Calculations on MgO (Fm-3m) with hybrid DFT (HSE06) yield a calculated least direct gap of 6.54 eV. Experimentally, it has a band gap of 7.8 eV. With vdW-DF2, we obtain for monoclinic boron carbide (B4C) (Cm) a calculated least direct gap of 3.47 eV. In experiments on B4C (R-3m), the band gap is 2.09 eV (boron carbide, exact stoichiometry not stated; later revised value). Calculations on wurtzite InN (P63mc) with r2SCANh yield a calculated least direct gap of 0.62 eV. When it is measured, the band gap is 0.7 eV (wurtzite, 298 K, approximate). With r2SCAN+U, we obtain for orthorhombic chromium(II) chloride (CrCl2) (Pnnm) a calculated least direct gap of 1.99 eV. With PBE0, we obtain for hexagonal cesium manganese bromide (CsMnBr3) (P63/mmc) a calculated least direct gap of 5.48 eV. Calculations on orthorhombic lanthanum rhodate with BLYP yield a calculated least direct gap of 0.54 eV. In experiments on LaRhO3 (Pnma), the band gap is 1.35 eV. Calculations on orthorhombic RbCuZrS3 (rubidium copper zirconium sulfide) (Cmcm) (r2SCAN-optimized structure) with CAM-B3LYP yield a calculated least direct gap of 4.17 eV. When it is measured, the band gap is 1.44 eV (diffuse reflectance). Calculations on orthorhombic BaSm2CuO5 (barium samarium copper oxide) (Pnma) with B3LYP (remark: 4f levels left out) yield a calculated least direct gap of 3.68 eV. With r2SCAN+rVV10, we obtain for Ga2Sn2S5 (Pna21) a calculated least direct gap of 1.90 eV. Calculations on beta-Ga2Se3 (Cc) (on the r2SCAN structure) with an optimally tuned hybrid with spin-orbit coupling yield a calculated least direct gap of 2.49 eV. When it is measured, the band gap is 1.98 eV (β, 300 K, electrical). With G0W0@HSE06, we obtain for perovskite lanthanum indate (r2SCAN-optimized structure) a calculated least direct gap of 5.13 eV. Calculations on Bi4GeTe7 (P-3m1) (on the r2SCAN+rVV10 structure) with DD-r2SCANH yield a calculated least direct gap of 0.92 eV. Experimentally, Bi4GeTe7 (P-3m1) has a band gap of 0.17 eV (layered, alternating Bi2Te3 quintuple and GeBi2Te4 septuple layers, PbBi4Te7 type, single crystal, 23 K, ARPES).